How well do first-principles methods describe Bi4SnTe7 (P-3m1)?

Formation energy. Measurements give -255.8 kJ/mol, or -0.2209 eV/atom (formation enthalpy, 298 K, EMF). Calculations give -0.238 eV/atom with rev-vdW-DF2, -0.231 eV/atom with vdW-DF-cx, -0.235 eV/atom with vdW-DF3-opt2, -0.238 eV/atom with optB86b-vdW, -0.268 eV/atom with HSE06+D3 and -0.274 eV/atom with r2SCAN+rVV10.

Lattice constant c. In the lab it is 23.988 Å (300 K, powder XRD) and 24.06 Å (trigonal). Calculations give 24.13 Å with rev-vdW-DF2.

Lattice constant a. Experiment gives 4.4 Å (powder, X-ray diffraction) and 4.39 Å (trigonal). Calculations give 4.438 Å with rev-vdW-DF2.